With AM05, we obtain for NbO₈VW₂ (#35) (remark: doubtful) a volume of 10.9 Å³/atom.
Calculations on ordered Ca₀.₅Ba₀.₅HfO₃ (#38) with r²SCAN yield a volume of 13.9 Å³/atom.
Calculations on ordered PbS₀.₅Se₀.₅ (#166) with PET-OMAD-S (machine-learned potential) yield a volume of 27.1 Å³/atom.
Calculations on AlGa₂InNP₃ (#6) with MACE-MPA-0 (machine-learned potential) yield a volume of 19.3 Å³/atom.
Calculations on Mg3ZnSe4 (Pm-3m) with GGA-PBE yield a volume of 20.5 Å³/atom.
Calculations on ordered Hf₀.₂₅Ti₀.₇₅O₂ (#71) with GGA-PBE yield a volume of 11.1 Å³/atom.
With GGA-PBEsol, we obtain for AlBiO₆ScTi (#146) a volume of 11.3 Å³/atom.
With MACE-MPA-0 (machine-learned potential), we obtain for Ni (#225) a volume of 10.9 Å³/atom. Experimentally, it has a volume of 10.94 Å³/atom (293 K, diffraction).
With PET-OMat-S+D3(BJ) (machine-learned potential), we obtain for ScIn2N3 (Cmc21) a volume of 15.2 Å³/atom.
Calculations on Cl₆CsPtRb (#216) with MACE-MPA-0 (machine-learned potential) yield a volume of 32.6 Å³/atom.
With MACE-MPA-0 (machine-learned potential), we obtain for La4Hf3ZrO14 (R-3m) a volume of 14.4 Å³/atom.
Calculations on AuCoFe₂ (#47) with GGA-PBE yield a volume of 13.3 Å³/atom.
With PET-OMat-S (machine-learned potential), we obtain for D022 Al₃Ta a volume of 16.0 Å³/atom. Measurements on it find a volume of 15.75 Å³/atom (293 K, diffraction).
Calculations on Mg3ZnS4 (P-43m) with WC yield a volume of 21.7 Å³/atom.
With GGA-PBE, we obtain for CoFeSiV (#216) a volume of 11.3 Å³/atom.
Calculations on CoNiPd (#107) with GGA-PBEsol yield a volume of 11.9 Å³/atom.
With r²SCAN, we obtain for Ta2ZrN3 (P-62m) a volume of 11.8 Å³/atom.
Calculations on CoSbTa (#216) with PET-OMat-S (machine-learned potential) yield a volume of 17.7 Å³/atom.
With GGA-PBEsol, we obtain for AlKO₆Ti₂ (#38) a volume of 16.0 Å³/atom.
With GGA-PBEsol, we obtain for SnGe3O8 (C2) a volume of 15.4 Å³/atom.
Calculations on ordered Ga₀.₅Al₀.₅P (#160) with PET-OMAD-S (machine-learned potential) yield a volume of 20.3 Å³/atom.
Calculations on ordered GaP₀.₂₅As₀.₅Sb₀.₂₅ (#6) with LAK yield a volume of 24.8 Å³/atom.
With GGA-PBEsol, we obtain for AgCuSn (#139) a volume of 17.8 Å³/atom.
Calculations on Co₂MnPd (#99) with PET-OMat-S (machine-learned potential) yield a volume of 12.8 Å³/atom.
With r²SCAN, we obtain for CsCl (Pm-3m) a volume of 35.5 Å³/atom. Measurements on it find a volume of 35.04 Å³/atom (diffraction).
With GGA-PBEsol, we obtain for InGaSbP (I212121) a volume of 26.6 Å³/atom.
With LDA, we obtain for ordered TiSi₀.₅Ge₁.₅ (#5) a volume of 14.7 Å³/atom.
Calculations on LaO₈TaTi₂ (#119) with GGA-PBE yield a volume of 13.4 Å³/atom.
With MACE-MPA-0 (machine-learned potential), we obtain for η2-AlCu (C2/m) a volume of 14.0 Å³/atom. Measurements on it find a volume of 14.03 Å³/atom (diffraction).
Calculations on Rh₂Ru₅ (#12) with MACE-MPA-0 (machine-learned potential) yield a volume of 14.1 Å³/atom.
With PET-OMAD-S (machine-learned potential), we obtain for MgAg3 (I4/mmm) a volume of 16.9 Å³/atom. When MgAg3 (Pm-3m) is measured, the volume is 17.34 Å³/atom (diffraction).
With EAM (force field), we obtain for AgCu (#12) a volume of 14.8 Å³/atom.